First-principles data

Compound	Space group	Case	Method	Volume [Å³ per atom]	experiment
In3GaP3Sb	R3m	+1.5% uniaxial strain along [1-100]	r2SCAN+SOC	26.7	-
CaBi2O4	R-3m	-	vdW-DF3-opt2	18.5	-
wurtzite BeTe	P63mc	at 1 GPa	r2SCAN meta-GGA	22.3	-
In2Ga2N3Sb	R3m	external pressure of 4 GPa	HSE06 hybrid DFT	16.7	-
Ir2SnGeTe8	P-1	-	rMS-RPBEl	26.9	-
chalcopyrite CdSnAs2	-	-	HISS	27.8	-
TiNb2N	P4/nmm	-	DFT (PBEsol)	13.7	-
GdLiO2	R-3m	-	HSE06 hybrid DFT	15.7	-
Zr2Ta2SiGe	Cmcm	-	HSE06 hybrid DFT	18.3	-
Pt2CoNiCu2Al4	Cm	-	EAM (force field)	14.7	-
NbTi3C4	Pmmm	-	r2SCAN meta-GGA	10.4	-
Al4PAs2Sb	R3m	-	DFT (PBEsol)	23.8	-
AuCuAg	P3m1	-	HSE06 hybrid DFT	16.0	-
SrCu2O3	Pmmn	under uniaxial strain of -0.5% in the [001] direction	DFT (PBEsol)	13.0	-
Ca2HfZrSb2P2	P2/m	-	HSE06 hybrid DFT	24.7	-
CaPb3	Pm-3m	-	r2SCAN meta-GGA	29.8	volume 29.25 Å³/atom (diffraction)
YZnGa	P63mc	at 12 GPa	MS2	17.5	-
C15 NbCo2	-	-	r2SCAN meta-GGA	12.4	volume 12.95 Å³/atom (diffraction)
Mg3CdS3Se	Cm	-	r2SCAN meta-GGA	24.2	-
Li2Ag2TiS4	C222	-	HSE12s+SOC	25.7	-
La2AgZn3	Cm	-	SG4	21.8	-
CaZnMo2O8	I-4	-	r2SCAN meta-GGA	11.9	-
PbZn3Se3Te	P3m1	-	DFT (PBEsol)	26.5	-
HfMo2O8	P-3m1	-	SevenNet-l3i5+D3(BJ) (machine-learned potential)	16.3	-